First-principles data

Q: What does HSE06 give for AlNb2GaSb2 (space group P-4m2) (remark: without LO-TO splitting)?
A: The top zone-centre optical mode is 305 1/cm.

Q: What does HSE06 give for Ge₇Si (space group #115) (-2% uniaxial deformation along [110]) (remark: without LO-TO splitting)?
A: The top zone-centre optical mode is 408 1/cm.

Task: estimate the MEAM (force field) result for delta-Al₃Pd₂ (remark: without LO-TO splitting).
Answer: top zone-centre optical mode 320 1/cm

Q: What does r2SCAN+D3(BJ) give for S₇SeSn₃Zr (space group #156) ([112̄0]–[11̄00] shear strain: +2.25%) (remark: without LO-TO splitting)?
A: The top zone-centre optical mode is 357 1/cm.

Q: What does r²SCAN give for LiNaO₄Te (space group #82) (under uniaxial strain of +2.4% in the [110] direction, other dimensions fixed) (remark: without LO-TO splitting)?
A: The top zone-centre optical mode is 792 1/cm.

Task: estimate the PBEsol result for Mo2CuGa (space group Pmmm) (remark: without LO-TO splitting).
Answer: top zone-centre optical mode 259 1/cm

Q: What does LDA give for Cl₆CsI (space group #166) (remark: without LO-TO splitting)?
A: The top zone-centre optical mode is 284 1/cm.

Task: estimate the BEEF-vdW result for Al2B2P3As (space group P3m1) (remark: without LO-TO splitting).
Answer: top zone-centre optical mode 712 1/cm

Q: What does MACE-MPA-0 (machine-learned potential) give for PtAg3 (space group C2/m) (remark: without LO-TO splitting)?
A: The top zone-centre optical mode is 164 1/cm.

Task: estimate the HSE06 result for Fe₂PdPt (space group #123) (+1.6% equibiaxial strain in (001)) (remark: without LO-TO splitting).
Answer: top zone-centre optical mode 229 1/cm

Task: estimate the PBE0 result for CaH₆Mg₂ (space group #123) (remark: without LO-TO splitting).
Answer: top zone-centre optical mode 1786 1/cm

Task: estimate the HSE06 result for LaMnNbO₆ (space group #149) (remark: without LO-TO splitting).
Answer: top zone-centre optical mode 755 1/cm

When unstrained ZnGeAs2 (I-42d) is measured, the highest zone-centre phonon is 276 cm⁻¹ (room-temperature micro-Raman).
Q: What does PET-OMAD-S (machine-learned potential) give for chalcopyrite zinc germanium arsenide (+2.4% equibiaxial strain in (001)) (remark: without LO-TO splitting)?
A: The top zone-centre optical mode is 259 1/cm.

Q: What does r²SCAN give for CsHS (cesium hydrosulfide) (space group #11) (+0.5% equibiaxial strain in (010)) (remark: without LO-TO splitting)?
A: The top zone-centre optical mode is 2660 1/cm.

Q: What does r²SCAN give for V₄WZr (space group #216) (remark: without LO-TO splitting)?
A: The top zone-centre optical mode is 337 1/cm.

Task: estimate the HSE06 result for AlBe₂CuTe₄ (space group #121) (at a pressure of 3 GPa) (remark: without LO-TO splitting).
Answer: top zone-centre optical mode 503 1/cm

Task: estimate the optB88-vdW result for CoB (space group P-6m2) (on the lattice of RuB) (remark: without LO-TO splitting).
Answer: top zone-centre optical mode 332 1/cm

Task: estimate the optB88-vdW result for NbSbTi₂ (space group #123) (remark: without LO-TO splitting).
Answer: top zone-centre optical mode 238 1/cm

Q: What does HSE06 give for YWF6 (space group Fm-3m) (remark: doubtful: the result may have an error that comes from the set-up or the analysis; without LO-TO splitting)?
A: The top zone-centre optical mode is 469 1/cm.

Task: estimate the r²SCAN result for AsBi₃Ga₄ (space group #160) (remark: without LO-TO splitting).
Answer: top zone-centre optical mode 237 1/cm

Q: What does MACE-MPA-0 (machine-learned potential) give for AlCd₃O₆Sc (space group #160) (at a pressure of 4 GPa) (remark: without LO-TO splitting)?
A: The top zone-centre optical mode is 652 1/cm.

Q: What does PBEsol give for AgCsH₂I₄ (space group #97) (in the unit cell of CsKH₂I₄) (remark: without LO-TO splitting)?
A: The top zone-centre optical mode is 757 1/cm.

Task: estimate the HSE06 result for ClH₄Rb₅ (space group #71) (remark: without LO-TO splitting).
Answer: top zone-centre optical mode 683 1/cm

Q: What does r2SCAN+D3(BJ) give for CuSiO₃ (copper metasilicate) (space group #51) (-0.5% equibiaxial strain in (001)) (remark: not the ground state; without LO-TO splitting)?
A: The top zone-centre optical mode is 1093 1/cm.